Simulation summary

HSE06 hybrid DFT run on α-BiB3O6 [C2] finished: computed E_g^dir = 5.607 eV
DFT (PBEsol) run on ordered TiS₁.₅Se₀.₅, two-dimensional structure finished: lattice constant a = 3.322 Å, unit-cell parameter b = 5.753 Å, average nearest-neighbor distance = 2.405 Å, vertical distance between the top and bottom atoms = 3.140 Å
rev-vdW-DF2 run on Al6N5As [R32], at 4.5 GPa finished: lattice constant a = 5.643 Å, lattice constant c = 16.72 Å, mass density = 3.316 g/cc, average nearest-neighbor distance = 1.874 Å, d_avg (Al site to first-shell neighbours) = 1.843 Å
PBE+D3 run on HgGaTe₂ [P6̄m2, No. 187] finished: DOS within ~0.2 eV of E_F = 0.203 states/eV per atom
PET-OMat-S (machine-learned potential) run on Ti₄Nb₄C₅ [Cm, No. 8] finished: bulk modulus K = 192 GPa
DFT (PBE) run on ScTaO₄ [P4̄m2, No. 115] finished: lattice constant a = 3.519 Å, lattice constant c = 5.247 Å, mass density = 7.407 g/cc, average nearest-neighbor distance = 2.024 Å
PET-MAD-S 1.6+D3(BJ) (machine-learned potential) run on ordered InP₀.₅As₀.₅ [P4̄m2, No. 115], -0.8% (110) biaxial strain finished: frequency of the lowest Γ-point optical mode (negative values denote imaginary frequencies) = 58.73 cm-1
SCAN run on PtPb₄ [P4/nbm, No. 125], pressurized to 1.5 GPa (remark: doubtful: the k-mesh, or the interpolation on it, may be too coarse) finished: DOS within ~0.2 eV of E_F = 0.445 states/eV per atom
DFT (PBE) run on KO [P6̄2m, No. 189] finished: E_f = -1.04 eV atom⁻¹ [experiment: K2O2 (Cmce): formation enthalpy -496 kJ/mol (298 K)]
PBE+D3(BJ) run on MoSSe [P-3m1], +3% uniaxial strain along [0001] (remark: without LO-TO splitting) finished: maximum zone-center phonon frequency (no LO-TO splitting) = 438 cm-1 [experiment: MoSSe (Janus 2H-type monolayer, P3m1): highest zone-centre phonon 444 cm⁻¹ (monolayer, 10 K, Raman)]
PET-MAD-S 1.6 (machine-learned potential) run on YHf2Zr [Pmm2], +3.6% uniaxial strain along [001] finished: E(ε) − E(0) = 10.60 meV per atom, axial stress under uniaxial loading (tensile positive) = 3.617 GPa
PBEsol+D3(BJ) run on ordered Ge₀.₁₂₅Sn₀.₈₇₅ [P4̄3m, No. 215], -0.8% uniaxial deformation along [110] finished: DOS within ~0.2 eV of E_F = 0.077 states/eV per atom
DFT (PBEsol) run on Ta₂Al₃C₄ [P6₃/mmc, No. 194], pressurized to 7.5 GPa finished: mean atomic volume = 10.7 A^3/atom
AM05 run on ordered ZnSe₀.₅Te₀.₅ [R3m, No. 160] finished: mean atomic volume = 26.1 A^3/atom
GLLB-SC run on WMoSe4, sheet, +0.8% uniaxial strain along a shortest lattice vector finished: computed band gap = 2.12 eV
DFT (PBEsol) run on InScAlN3 [P3m1], on the lattice of InGaAlN3 finished: hole eff. mass (directional harmonic avg.) = 0.628 m_e
DFT (PBEsol) run on YSi₂NbO₈ [I4̄m2, No. 119], with the lattice vectors of ScSi₂NbO₈ finished: computed E_g^dir = 2.981 eV
MACE-MPA-0 (machine-learned potential) run on LaLuAl₂O₆ [Imm2, No. 44], (100)-plane biaxial strain: -1.5%, cell clamped out of plane finished: E(ε) − E(0) = 7.290 meV per atom, direction-averaged in-plane stress σ_ip (positive for tension) = -7.524 GPa
vdW-DF2 run on Sn₃Ge₂C₉ [R3m, No. 160] finished: DOS within ~0.4 eV of E_F = 0.123 states/eV per atom
DFT (PBEsol) run on CuBS₂ [I4̄2d, No. 122], (001)-plane biaxial strain: +2.4%, cell clamped out of plane finished: static k value = 9.9
DFT (PBEsol) run on cadmoselite (CdSe) finished: E_f = -0.56 eV atom⁻¹ [experiment: formation enthalpy -136 kJ/mol, or -0.705 eV/atom (α (hexagonal), 298 K)]
DFT (PBEsol) run on Li2TaNbO6 [C2], +3% uniaxial strain along [001], other dimensions held (remark: doubtful) finished: hole eff. mass (directional harmonic avg.) = 1.612 m_e
DFT (PBE) run on AgAl [P3m1, No. 156] finished: DOS within ~0.2 eV of E_F = 0.277 states/eV per atom, Fermi velocity averaged over the Fermi surface = 8.068 10⁵ m/s
DFT (PBE) run on LaAl₂Ge₂ [P3̄m1, No. 164] finished: DOS within ~0.2 eV of E_F = 0.368 states/eV per atom